Crystal; Space group; Functional; Result; observed
face-centered cubic Pt; -; DFT-LDA; mean atomic volume 14.7 Å^3/atom; volume 15.08 Å³/atom (diffraction)
CdMg3Se2Te2; Cmm2, no. 35; PET-OMAD-S+D3(BJ) (machine-learned potential); formation energy from the elements -0.80 eV per atom; -